DFT results

We ran optB88-vdW on Co (Fm-3m, no. 225) and found that its net spin moment is 1.6 μ_B/atom. Measurements on it find a saturation moment per atom of 1.7 μB (fcc, approximate value). We ran DFT (PBEsol) on NdTaO4 (P2/c, no. 13) and found that its net spin moment is 0.5 μ_B/atom. We ran DFT (PBE) on a (11-20)-oriented CuCrSe2 surface (R3m, no. 160) (5.5 Å thick) and found that its net spin moment is 0.8 μ_B/atom. When a thin (111)-oriented layer of Ni (thickness ≈ 10 Å, Fe substituted for the outermost Ni) is calculated with DFT (PBEsol), the net spin moment is 1.4 μ_B/atom. When CoFe (Imma, no. 74) is calculated with DFT (PBEsol), the net spin moment is 2.2 μ_B/atom. Experiment gives CoFe (Pm-3m) a saturation moment per atom of 2.4 μB (nearly complete atomic order). We ran rev-vdW-DF2 on a (001)-oriented CoNi surface (Fd-3m, no. 227) (3.5 Å thick) and found that its net spin moment is 1.3 μ_B/atom. We ran r2SCAN meta-GGA on the (100) surface of D022 VAl3 (I4/mmm) (5.7 Å film) and found that its net spin moment is 0.2 μ_B/atom. When awaruite (Ni3Fe) is calculated with DFT (PBEsol), the net spin moment is 1.2 μ_B/atom. When it is measured, the saturation moment per atom is 1.22 μB (single crystal, 300 K, atomically ordered, volume magnetization). When FeCo3 (P-6m2, no. 187) is calculated with DFT (PBEsol), the net spin moment is 1.7 μ_B/atom. We ran DFT (PBE) on a (11-20)-oriented NiFe surface (R-3m, no. 166) (7.4 Å thick) and found that its net spin moment is 1.7 μ_B/atom. When a 2D sheet of VF4 (P2_1/c, no. 14) (2L) is calculated with PBE+D3(BJ), the net spin moment is 0.2 μ_B/atom. We ran WC on Mn3Co2IrGe6 (Cmmm, no. 65) and found that its net spin moment is 0.4 μ_B/atom. When a thin (101)-oriented layer of MnFe (~8 Å slab cut parallel to {111} of the cubic parent structure, with Co occupying the outermost Mn sites) is calculated with DFT (PBE) (remark: doubtful: the cells may be in different spin or electronic states, so their differences needn't come from the stated change), the net spin moment is 0.8 μ_B/atom. We ran DFT (PBEsol) on a thin (010)-oriented layer of FeCoNi (roughly 9 angstroms thick, using the ordered phase's crystallographic axes, outermost iron atoms replaced by manganese) and found that its net spin moment is 1.7 μ_B/atom. When FeCo2Ni4 (R-3m) is calculated with DFT (PBEsol), the net spin moment is 1.2 μ_B/atom. When a (110)-oriented bcc Fe surface (3.9 Å thick) is calculated with DFT (PBE), the net spin moment is 2.6 μ_B/atom. We ran DFT (PBE) on a (10-10)-oriented L11 CoPt surface (R-3m, no. 166) (3.9 Å thick) and found that its net spin moment is 1.2 μ_B/atom. We ran r2SCAN meta-GGA on CdCl2-type NiCl2 (R-3m) and found that its net spin moment is 0.7 μ_B/atom. We ran BLYP on a (001)-oriented CoPd surface (C2/m, no. 12) (13.1 Å thick) and found that its net spin moment is 1.1 μ_B/atom. When BaFeO3 (Pm-3m, no. 221) is calculated with DFT (PBE), the net spin moment is 0.7 μ_B/atom. As measured, it has a saturation moment per atom of 0.7 μB (cubic perovskite, powder, in a saturating field, magnetisation). We ran DFT-LDA on a thin (110)-oriented layer of PdHg (thickness ≈ 11 Å, Fe substituted for the outermost Hg) and found that its net spin moment is 0.7 μ_B/atom. When a (11-20)-oriented Cr3Te2Se surface (P-6m2, no. 187) (5.7 Å thick) is calculated with DFT (PBEsol), the net spin moment is 2.0 μ_B/atom. When V3MoO8 (Immm) is calculated with LAK, the net spin moment is 0.4 μ_B/atom. We ran DFT (PBEsol) on a (100)-oriented Co3Cu surface (I4/mmm, no. 139) (5.2 Å thick) and found that its net spin moment is 1.3 μ_B/atom.